Simulation summary

vdW-DF-C09 predicts that ordered ZnS$_{0.5}$Se$_{0.5}$ (R3m) has a bulk modulus of 72 GPa. PET-OMAD-S (machine-learned potential) predicts that GaIn$_2$Sc$_3$N$_6$ (C2/m) has a bulk modulus of 192 GPa. r²SCAN gives PtSi (P6$_3$mc) a bulk modulus of 116 GPa. r²SCAN+D3(BJ) predicts that HO (P4$_1$2$_1$2) has a bulk modulus of 27 GPa. Experimentally, it has a bulk modulus of 13.6 GPa (solid). GGA-PBEsol gives Co2InGe (Fm-3m) a bulk modulus of 161 GPa. PW91 predicts that cubic perovskite SnPbO$_3$ has a bulk modulus of 138 GPa. GGA-PBE gives Mo (Im-3m) a bulk modulus of 260 GPa. Measurements on it find a bulk modulus of 272 GPa. GFN1-xTB (tight binding) predicts that tetragonal HgCu$_2$I$_4$ has a bulk modulus of 19 GPa. GGA-PBEsol gives Sn$_2$Ag$_3$Li$_3$ (Pmm2) a bulk modulus of 62 GPa. LAK gives face-centered cubic Ir a bulk modulus of 323 GPa. In experiments on Ir (Fm-3m), the bulk modulus is 355 GPa. EAM (force field) predicts that β-AlCo has a bulk modulus of 131 GPa. In the lab, it shows a bulk modulus of 162 GPa (CsCl type). PET-OMat-S+D3(BJ) (machine-learned potential) gives LuNiP (F-43m) a bulk modulus of 139 GPa. PET-OMat-S (machine-learned potential) gives PbHgMn$_2$ (P4/mmm) (remark: not the ground state) a bulk modulus of 44 GPa. GGA-PBEsol gives AlPtMo$_6$ (Pm-3) a bulk modulus of 267 GPa. r²SCAN gives InAl$_2$N$_3$ (P-3m1) a bulk modulus of 239 GPa. GGA-PBE predicts that ordered AlP$_{0.6}$As$_{0.4}$ (I-4m2) has a bulk modulus of 76 GPa. LAK gives Pt (Fm-3m) a bulk modulus of 209 GPa. In the lab, Pt (Fm-3m) shows a bulk modulus of 282.7 GPa (fcc, 300 K). GGA-PBEsol gives NbCrC (P3m1) a bulk modulus of 239 GPa. PET-OMat-S (machine-learned potential) predicts that Ni$_2$CoHf$_3$P$_3$ (Amm2) has a bulk modulus of 179 GPa. PET-OMat-S (machine-learned potential) gives MgSb$_2$TiS$_6$ (R3) a bulk modulus of 39 GPa. GGA-PBE predicts that ordered Mg$_{0.5}$Zn$_{0.5}$S (P4/mmm) (on the lattice of MgZnSe2) has a bulk modulus of 38 GPa. PET-OMat-S (machine-learned potential) predicts that Ga$_2$SbP$_2$As (Imm2) has a bulk modulus of 43 GPa. SevenNet-l3i5 (machine-learned potential) predicts that AlMg$_4$Sr (P-6m2) has a bulk modulus of 31 GPa. PET-MAD-S 1.6 (machine-learned potential) predicts that cubic ZrSrO$_3$ (Pm-3m) has a bulk modulus of 158 GPa. When ZrSrO3 (Pnma) is measured, the bulk modulus is 157 GPa (powder, quoted from McKnight et al. and Knight and Bull).